DFT results

Compound, Space group, Case, Theory, Remark, Result, expt.
stannite CZTSe, -, "lithium at the tin position (LiSn), 1 in 4", HSE, "doubtful: the moment doesn't fit the electron count, so bands are partly filled on this k-mesh", theoretical largest Eg near the Fermi energy 0.350 eV; theoretical energy gap between occupied and unoccupied states 0.000 eV; total magnetic moment per cell 1.25 μB; largest local spin magnetic moment μ_spin 0.075 μB, undoped Cu2ZnSnSe4 (I-4): band gap 1.0 eV
rhombohedral Ca4ClIN2, "R-3m, no. 166", -, PET-OMAD-S (machine-learned potential), -, polycrystalline shear modulus in the Voigt-Reuss-Hill approximation 40.59 GPa; Young's modulus E in the Hill approximation 98.32 GPa; elastic tensor component C11 123.4 GPa; elastic tensor component C12 32.62 GPa; elastic tensor component C13 26.19 GPa; elastic tensor component C33 98.12 GPa, -
monoclinic Cu5PdPt, "Cm, no. 8", -, BLYP, -, N(E) within ~0.4 eV of EF 0.355 states/eV per atom, -
tetragonal Ca6FNSn2, "I4/mmm, no. 139", "arsenic at the tin position (AsSn), 1 in 6", ωB97X, -, theoretical energy gap between occupied and unoccupied states 0.000 eV, -
W2TiVO8, Imm2, "(100) surface, 10.1 Å film", HSE, doubtful: it includes the strain energy of another functional's geometry, surface energy per unit area 0.2 J m⁻², -
Ag2HgBr2I2, C2, "Zn substituting for Ag (site 1 of 2), 1 in 10", PET-OMAD-S (machine-learned potential), -, substitution energy E_sub -0.7 eV, -
hexagonal CN2Nb2Ta, "P-6m2, no. 187", "chlorine at the nitrogen position (ClN) (next to 3 Nb and 3 Ta), 1 in 16", GGA-PBEsol, -, N(E) within ~0.4 eV of EF 0.333 states/eV per atom, -
tetragonal La5MgSc2, "I4mm, no. 107", "indium at the magnesium position (InMg), 1 in 4", GGA-PBEsol, -, N(E) within ~0.4 eV of EF 1.359 states/eV per atom, -
Cu2ZnSnS4, I-42m, "Mn substituting for Cu, 25% Mn", AK13, "doubtful: the moment doesn't fit the electron count, so bands are partly filled on this k-mesh", total magnetic moment per cell 4.204 μB; largest local spin magnetic moment μ_spin 4.387 μB, -
orthorhombic N2Nb3TaZr2, "Imma, no. 74", -, HSE, -, "N(E) within ~0.4 eV of EF 0.512 states/eV per atom; E_mix (ref. ZrNb2N and ZrTa2N, both P4/nmm) -2.127 meV per atom", -
monoclinic Au5Mg2Pd5, "C2/m, no. 12", "neutral missing gold atom (VAu) (next to 3 Au, 2 Mg and 7 Pd), 36-atom cell, from the pure elements", r²SCAN, -, E_form 1.4 eV, -
θ-Al2O3, C2/m, "W substituting for Al (4-fold site), 1 in 12", WC, -, total magnetic moment per cell 3 μB; largest local spin magnetic moment μ_spin 2.199 μB, -
(110)-oriented tetragonal AlAu5Mg4 surface, "P4/mmm, no. 123", 9.2 Å film, GGA-PBEsol, -, N(E) within ~0.2 eV of EF 0.324 states/eV per atom, -
(010)-oriented monoclinic AgNi3SbSn2 surface, "Cm, no. 8", 6.2 Å film, GAM, -, theoretical electronic band gap 0.0 eV, -
CaCl6Mn, -, nanosheet, GGA-PBEsol, -, conduction band minimum below the vacuum level 5.9 eV, -
Ni3Cu7, C2/m, "(100) surface, 12.4 Å film", LDA, doubtful: it includes the strain energy of another functional's geometry, surface energy per unit area 2.9 J m⁻², -
orthorhombic O8Ti3V, "Immm, no. 71", "neutral oxygen self-interstitial (O_i), 36-atom cell", HSE, -, N(E) within ~0.4 eV of EF 0.000 states/eV per atom; total magnetic moment per cell 1 μB; largest local spin magnetic moment μ_spin 0.829 μB, -
(100)-oriented tetragonal AuBaIn3 surface, "I4mm, no. 107", 7.1 Å film, HSE, doubtful: it includes the strain energy of another functional's geometry, surface energy per unit area 0.7 J m⁻², -
hexagonal SnYbZn, "P63mc, no. 186", -, GGA-PBEsol, doubtful, N(E) within ~0.2 eV of EF 2.060 states/eV per atom, -
SrCaTa2N2O4, Pm, -, MN12-SX, -, theoretical electronic band gap 2.6 eV, "SrCaTa2N2O4 (alloy, I4/mcm): band gap 2.35 eV (diffuse reflectance)"
V3PN, Cmcm, "(110) surface, 11.7 Å film", HSE, -, N(E) within ~0.2 eV of EF 0.480 states/eV per atom, -
T2-B2SiTa5, -, "neutral boron-on-silicon antisite defect (BSi), 32-atom cell, from the pure elements", r²SCAN, -, E_form 1.5 eV, -
(11-20)-oriented trigonal Ge3NiPt2Ti3 surface, "P3m1, no. 156", 8.2 Å film, PET-OMat-S (machine-learned potential), -, surface energy per unit area 1.9 J m⁻², -
trigonal MoNbTe8W2, "P3m1, no. 156", "neutral niobium-on-tellurium antisite defect (NbTe) (site 4 of 8), 36-atom cell, from the pure elements", rVV10, -, E_form 2.8 eV, -
(100)-oriented tetragonal VW surface, "P4/nmm, no. 129", 9.2 Å film, rev-vdW-DF2, -, theoretical electronic band gap 0.0 eV, -
trigonal C2Hf2NZr, "P3m1, no. 156", "niobium at the hafnium position (NbHf) (next to 3 C and 3 N), 1 in 8", GGA-PBEsol, -, N(E) within ~0.4 eV of EF 0.212 states/eV per atom, -
cubic HfMgNiZn, "F-43m, no. 216", "cadmium at the magnesium position (CdMg), 1 in 8", SevenNet-l3i5 (machine-learned potential), -, substitution energy E_sub 0.2 eV, -
trigonal Pt2Se8SnTi, "P3m1, no. 156", "antimony at the tin position (SbSn), 1 in 4", OFR2, -, N(E) within ~0.4 eV of EF 0.255 states/eV per atom, -
(010)-oriented monoclinic V4W5 surface, "C2/m, no. 12", 4.3 Å film, HSE03, -, theoretical electronic band gap 0.0 eV, -
Ru3Rh2Co5, P3m1, "Fe substituting for Ru (site 3 of 3), 16.7% Fe", r²SCAN, -, N(E) within ~0.4 eV of EF 1.074 states/eV per atom; spin polarization P close to the Fermi level -14.06 %; total magnetic moment per cell 21.27 μB; largest local spin magnetic moment μ_spin 3.022 μB, -
U2N2Te, I4/mmm, -, BLYP, doubtful: it includes the strain energy of another functional's geometry, formation energy -1.4 eV per atom, -
(001)-oriented tetragonal C4NbZr4 surface, "I4/m, no. 87", 7.0 Å film, r2SCAN+SOC, -, N(E) within ~0.2 eV of EF 0.378 states/eV per atom, -